Computed values

According to r2SCAN, Y4RhSnGe4 (C2/m) has a volume per atom of 22 Å3/atom. According to r2SCAN+U, Ba4CaMn2O9 (P321) has a volume per atom of 15 Å3/atom. At the r2SCAN level, Ag3InBr2F6 (C2/m) shows a volume per atom of 18 Å3/atom. At the r2SCAN level, CuAgGa (C2/m) shows a volume per atom of 15 Å3/atom. According to r2SCAN, Zr6Co5Cu (Immm) has a volume per atom of 17 Å3/atom. At the r2SCAN+rVV10 level, BiCdSe2Br (C2/m) shows a volume per atom of 27 Å3/atom. Measurements on BiCdSe2Br (Pnma) find a volume of 27.14 Å³/atom (293 K, diffraction). According to r2SCAN, ZrGa2Al3 (C2/c) has a volume per atom of 17 Å3/atom. At the r2SCAN level, Li2CuHgF6 (P21/c) shows a volume per atom of 12 Å3/atom. According to r2SCAN, NaCaZnScSi4O12 (C2) has a volume per atom of 11 Å3/atom. According to r2SCAN, Ba6In2Bi (Immm) has a volume per atom of 47 Å3/atom. At the r2SCAN level, Y2RuGaC (P4/mmm) shows a volume per atom of 19 Å3/atom. According to r2SCAN, CaRhSi4 (C2/m) has a volume per atom of 18 Å3/atom. According to r2SCAN, Ti3Ir2Au3 (P-62m) has a volume per atom of 16 Å3/atom. According to r2SCAN, LaZnIn5 (P4/mmm) has a volume per atom of 26 Å3/atom. According to r2SCAN, CaPd4ZnSn2 (R-3m) has a volume per atom of 18 Å3/atom. According to r2SCAN, Ni3RhIr (P-1) has a volume per atom of 12 Å3/atom. At the r2SCAN+rVV10 level, CsInGa2I8 (R-3) shows a volume per atom of 43 Å3/atom. According to r2SCAN, RbGdTe2O8 (C2/c) has a volume per atom of 14 Å3/atom. According to r2SCAN, Mg2Ni2Ga3 (C2/m) has a volume per atom of 15 Å3/atom. At the r2SCAN level, SrIr (P63/mmc) shows a volume per atom of 27 Å3/atom. According to r2SCAN+rVV10, RbMgSbSe3 (P21/m) has a volume per atom of 32 Å3/atom. According to r2SCAN, Ba8AuZn2 (C2/m) has a volume per atom of 51 Å3/atom. At the r2SCAN+U level, La4Co3RuO12 (P-1) shows a volume per atom of 12 Å3/atom. According to r2SCAN+U, δ-Ce11O20 has a volume per atom of 15 Å3/atom. When it is measured, the volume is 14.75 Å³/atom (diffraction).